| Formula | Symmetry | Case | Theory | Remark | Result | observed |
|---|---|---|---|---|---|---|
| magnesium aluminate | No. 160 | - | SevenNet-0 (machine-learned potential) | - | Hill shear modulus 93.40 GPa; VRH-averaged elastic modulus E 238.2 GPa; ΔE relative to Imma 3.72 meV per atom | MgAl2O4 (Fd-3m): Young's modulus = 238 GPa (ceramic); MgAl2O4 (spinel, Fd-3m): shear modulus = 109 GPa |
| CaPd5 | P6/mmm | - | GGA-PBEsol | - | electronic density of states near the Fermi level (within about 0.2 eV) 0.880 states/eV per atom | - |
| rhombohedral LaAlO3 | R-3c | at 2 GPa | GGA-PBEsol | - | V/N 10.7 A^3/atom | LaAlO3 (R-3c) at ambient pressure: volume = 10.85 Å³/atom (diffraction) |
| NbMoSSe3 | No. 156 | - | GFN1-xTB (tight binding) | doubtful: it relaxed to a cell whose proportions differ from the given one's by over 8% | electronic density of states near the Fermi level (within about 0.2 eV) 0.778 states/eV per atom | - |
| Ta4BC | No. 125 | - | PET-OMAD-S (machine-learned potential) | - | bulk modulus K 257 GPa | - |
| Ga2AsBr | R3m | +1% biaxial strain in the (0001) plane | rev-vdW-DF2 | - | strain perpendicular to the (0001) plane -0.727 % | - |
| ordered In0.25Ga0.25Al0.5As0.75Sb0.25 | No. 4 | - | PW91 | - | V/N 26.7 A^3/atom | - |
| niobium diarsenide | No. 139 | lattice parameters set to WAs2 values | rev-vdW-DF2 | - | electronic density of states near the Fermi level (within about 0.2 eV) 0.816 states/eV per atom; mean magnitude of the group velocity on the Fermi surface 4.220 10⁵ m/s | - |
| Ba2TiSnO6 | No. 123 | - | SevenNet-l3i5 (machine-learned potential) | - | formation energy from the elements -2.64 eV/atom | - |
| ordered In0.5Ga0.5S0.5Se0.5 | - | ultrathin sheet, -1% uniaxial strain along the shortest lattice vector | HSE03 | - | electron affinity 4.33 eV | - |
| MnCo7 | No. 25 | - | LDA | doubtful: it includes the strain energy of another functional's geometry | formation energy from the elements 0.05 eV/atom | - |
| AlAgCu2 | No. 164 | lattice parameters set to NiAgCu2 values | LDA | - | mean magnitude of the group velocity on the Fermi surface 8.121 10⁵ m/s | - |
| YLuSi2O7 | No. 5 | ε = +1.6% along [001], all other strain components zero | GGA-PBE | doubtful | m_h* (harmonic average over directions) 2.708 m_0 | - |
| TiHfCN | No. 160 | under +2.25% shear between [1-100] and [0001] | WC | - | electronic density of states near the Fermi level (within about 0.2 eV) 0.299 states/eV per atom; mean magnitude of the group velocity on the Fermi surface 6.660 10⁵ m/s; energy difference ΔE with respect to the unstrained lattice 3.481 meV per atom; τ_shear 4.554 GPa | - |
| TaW2 | No. 69 | uniaxial [010] strain of +1.5% | PET-OMAD-S (machine-learned potential) | - | V/N 16.3 A^3/atom | - |
| CoAg | R-3m | spins alternating (0001) planes | GGA-PBEsol | - | mass per unit volume 10.07 g/cm3; mean nearest-neighbour distance 2.674 Å | - |
| La2Mn3Ge5 | No. 72 | - | GGA-PBE | - | magnetization M 0.18 Bohr magnetons per atom | - |
| VNb2N3 | C2/m | - | GGA-PBE | doubtful: it includes the strain energy of another functional's geometry | formation energy from the elements -0.96 eV/atom | - |
| Mn3Sn3GeO8 | P1 | - | PBE+U | - | formation energy from the elements -1.66 eV/atom | - |
| ordered Sn0.25Si0.75O2 | No. 5 | uniaxial [010] strain of +3% | GGA-PBEsol | doubtful | m_h* (harmonic average over directions) 5.091 m_0 | - |
| HfSSe | - | ultrathin sheet, +3.2% uniaxial strain along the shortest lattice vector, other dimensions fixed | r²SCAN | - | calculated smallest valence-to-conduction band gap at the same k-point 1.739 eV | - |
| InTe | Fm-3m | - | GGA-PBEsol | - | electronic density of states near the Fermi level (within about 0.2 eV) 0.451 states/eV per atom; mean magnitude of the group velocity on the Fermi surface 10.26 10⁵ m/s | - |
| NiPt | No. 166 | - | r²SCAN | - | magnetization M 0.56 Bohr magnetons per atom | Ni0.5Pt0.5 (alloy, Fm-3m): saturation moment per atom = 0.22 μB (average moment per atom) |
| ordered AlSe0.5S0.5 | No. 31 | ε = +1% along [001], all other strain components zero | GGA-PBE | - | energy difference ΔE with respect to the unstrained lattice 0.491 meV per atom; σ (uniaxial, tension positive) 0.681 GPa | - |